hexagonal VBC in P$\bar{6}$m2; r2SCAN; density of states within about 0.2 eV of the Fermi level 0.526 states/eV per atom; mean Fermi velocity 4.071 10⁵ m/s
cubic HfZr in Pm$\bar{3}$m, at 3 GPa; TPSS; density of states within about 0.2 eV of the Fermi level 1.621 states/eV per atom; mean Fermi velocity 4.126 10⁵ m/s
hexagonal TiMoN$_{2}$ in P$\bar{6}$m2; PBE; density of states within about 0.2 eV of the Fermi level 0.484 states/eV per atom
Pt2Mo-type VNi2 in Immm; LDA (VWN); density of states within about 0.2 eV of the Fermi level 0.899 states/eV per atom; mean Fermi velocity 3.351 10⁵ m/s
rhombohedral Zn$_{3}$Au$_{3}$GaSb in R3m; PBEsol; density of states within about 0.2 eV of the Fermi level 0.302 states/eV per atom
rock-salt CrN in Fm$\bar{3}$m; PBE (remark: not the ground state); density of states within about 0.2 eV of the Fermi level 1.222 states/eV per atom; mean Fermi velocity 2.335 10⁵ m/s; spin polarisation near the Fermi level 63.95 %; largest spin moment on one atom 1.807 μB [observed: ordered moment = 2.4 μB (for Cr, in the orthorhombic phase below the Néel point, by neutron diffraction)]
orthorhombic Ti$_{4}$CN$_{3}$ in Cmmm, +0.8% biaxial strain in the (010) plane; PBE; density of states within about 0.2 eV of the Fermi level 0.365 states/eV per atom
orthorhombic Cu$_{4}$PdNiSn$_{2}$ in Pmm2, -3% biaxial strain in the (001) plane; r2SCAN; density of states within about 0.2 eV of the Fermi level 0.353 states/eV per atom; energy relative to the unstrained cell 16.91 meV/atom; mean in-plane stress, positive in tension -6.343 GPa